{"compound": "Zn₄HgSTe₄", "space_group": "R3m", "system": "+1% [11̄00] uniaxial strain", "method": "PBEsol+D3(BJ)", "theoretical band gap [eV]": 0.00}
{"compound": "Ba4SrAu2S4O4", "space_group": "Immm", "method": "r²SCAN", "atomic volume [Å³ per atom]": 22.8}
{"compound": "AlYN₂", "space_group": "P3m1", "system": "-3% [11̄00] uniaxial strain", "method": "PET-OMat-S (machine-learned potential)", "atomic volume [Å³ per atom]": 14.3}
{"compound": "Y2ZnGeO6", "space_group": "R3", "method": "MN15-L", "remark": "doubtful", "direction-averaged hole mass mh (harmonic mean) [m₀]": 1.900}
{"compound": "Sn₂SiS₂Se₄", "space_group": "P3m1", "system": "at 2 gigapascals", "method": "r²SCAN+D3(BJ)", "lowest q = 0 optical phonon frequency ν_opt (minus sign if imaginary) [cm⁻¹]": 25.53}
{"compound": "δ-AlLiO₂", "method": "G0W0+BSE", "lowest direct exciton binding energy [eV]": 0.733, "lowest dipole-allowed exciton energy [eV]": 8.925, "n(589 nm) with excitonic effects": 1.717, "observed": "AlLiO2 (phase not stated): refractive index 1.6223 (at 589 nm, middle principal value)"}
{"compound": "VLi₃O₄", "space_group": "I4̄2m", "method": "DSH", "theoretical min. direct gap [eV]": 8.094, "observed": "VLi3O4 (Pmn21): optical gap 3.87 eV (single crystal, UV-visible transmission edge)"}
{"compound": "Na₂CsAs", "space_group": "R3m", "method": "MACE-MPA-0 (machine-learned potential)", "atomic volume [Å³ per atom]": 37.2}
{"compound": "Sc2Se3", "space_group": "P21/m", "method": "r²SCAN+D3(BJ)-ATM", "atomic volume [Å³ per atom]": 24.3}
{"compound": "AlCuY₂", "space_group": "P4/mmm", "method": "HSE12s", "elastic stiffness coefficient c13 [GPa]": 48.18, "elastic stiffness coefficient c33 [GPa]": 109.9, "elastic stiffness coefficient c44 [GPa]": 50.56, "polycrystalline Poisson's ratio ν (Hill average)": 0.238, "longitudinal acoustic velocity (polycrystalline average) [km s⁻¹]": 4.946, "S-wave velocity of the polycrystalline material [km s⁻¹]": 2.899}
{"compound": "ZnPbRb₂F₆", "space_group": "Fm3̄m", "system": "at 5 gigapascals", "method": "BLYP", "atomic volume [Å³ per atom]": 17.4}
{"compound": "TaSc₂Mg", "space_group": "Cmmm", "method": "HSE06", "remark": "without LO-TO splitting", "ω_max(Γ) [cm⁻¹]": 204}
{"compound": "Ge₈SiC", "space_group": "Imm2", "system": "biaxially strained by -2.4% in the (001) plane", "method": "PBEsol", "remark": "without LO-TO splitting", "ω_max(Γ) [cm⁻¹]": 505}
{"compound": "FeCoS2", "space_group": "P-4m2", "method": "rev-vdW-DF2", "density of states N(E) averaged over approximately EF ± 0.2 eV [states/eV per atom]": 0.425, "Fermi velocity averaged over the Fermi surface [10⁵ m/s]": 3.766}
{"compound": "TiHf₂S₆", "space_group": "R3̄", "method": "vdW-DF2", "atomic volume [Å³ per atom]": 23.3}
{"compound": "Sc₆Y₂N", "space_group": "Fm3̄m", "method": "SevenNet-0 (machine-learned potential)", "atomic volume [Å³ per atom]": 23.8}
{"compound": "HfTaIn4", "space_group": "P4/mmm", "system": "-1% biaxial strain in the (001) plane", "method": "r²SCAN", "atomic volume [Å³ per atom]": 22.0}
{"compound": "Ni₂Ta₂Y", "space_group": "I4/mmm", "method": "r²SCAN", "remark": "without LO-TO splitting", "ω_max(Γ) [cm⁻¹]": 246}
{"compound": "LaScPt2Ge2", "space_group": "P-3m1", "method": "PBEsol", "unit-cell parameter a [Å]": 4.361, "unit-cell edge length c [Å]": 7.055, "mass per unit volume [g/cm³]": 10.28, "mean nearest-neighbour (NN) spacing [Å]": 2.698}
{"compound": "ZrHfN₂O", "space_group": "I4mm", "method": "SevenNet-0 (machine-learned potential)", "elastic stiffness coefficient c44 [GPa]": 12.72, "polycrystalline Poisson's ratio ν (Hill average)": 0.403, "longitudinal acoustic velocity (polycrystalline average) [km s⁻¹]": 5.381, "S-wave velocity of the polycrystalline material [km s⁻¹]": 2.173, "θD^el [K]": 280.3}
{"compound": "anticotunnite Li₂O", "system": "+0.8% [100] uniaxial strain", "method": "LC-ωPBE", "theoretical min. direct gap [eV]": 13.23}
{"compound": "LiNaSeO₄", "space_group": "I4̄", "method": "PBEsol", "atomic volume [Å³ per atom]": 15.0}
{"compound": "zinc-blende HgTe", "method": "r²SCAN", "atomic volume [Å³ per atom]": 35.6, "observed": "volume 34.01 Å³/atom (diffraction)"}
{"compound": "HgBe3STe3", "space_group": "Amm2", "method": "r²SCAN", "maximum phonon frequency at Γ (simulation cell) [cm⁻¹]": 524.9}
{"compound": "CaO₂", "space_group": "Immm", "method": "LDA", "atomic volume [Å³ per atom]": 12.0}
{"compound": "Zr4B2TeSe", "space_group": "P-6m2", "method": "MACE-MPA-0 (machine-learned potential)", "formation energy per atom [eV per atom]": -0.98}
{"compound": "RaAuSF", "space_group": "P4/nmm", "method": "PBEsol", "lowest q = 0 optical phonon frequency ν_opt (minus sign if imaginary) [cm⁻¹]": -107.9}
{"compound": "NiRhCa", "space_group": "Imma", "method": "r²SCAN", "unit-cell parameter a [Å]": 5.046, "length of lattice vector b [Å]": 5.328, "unit-cell edge length c [Å]": 7.250, "mass per unit volume [g/cm³]": 6.873, "mean nearest-neighbour (NN) spacing [Å]": 2.697}
{"compound": "Ru₃Ta₄", "space_group": "P6/mmm", "method": "PBEsol", "density of states N(E) averaged over approximately EF ± 0.2 eV [states/eV per atom]": 1.470, "shear modulus (VRH average) [GPa]": 87.60, "polycrystalline Young's modulus (Hill) [GPa]": 236.4, "elastic stiffness coefficient c11 [GPa]": 417.0, "elastic stiffness coefficient c12 [GPa]": 218.7, "elastic stiffness coefficient c13 [GPa]": 156.4}
{"compound": "Zr4NiCu", "space_group": "P4/mmm", "method": "HSE06", "formation energy per atom [eV per atom]": -0.19}
{"compound": "AuGeTaO₅", "space_group": "C2/c", "method": "PBEsol", "atomic volume [Å³ per atom]": 14.0}
{"compound": "rock-salt TiC", "space_group": "Fm-3m", "system": "+0.5% uniaxial strain along [110]", "method": "r²SCAN", "mass per unit volume [g/cm³]": 4.893, "mean nearest-neighbour (NN) spacing [Å]": 2.162, "shortest Ti–neighbor distance in the first coordination shell [Å]": 2.162, "longest Ti–neighbour distance in the first coordination sphere [Å]": 2.168, "mean transverse normal strain [%]": -0.109, "observed": "unstrained TiC (Fm-3m): density 4.9 g/cm³ (fibre)"}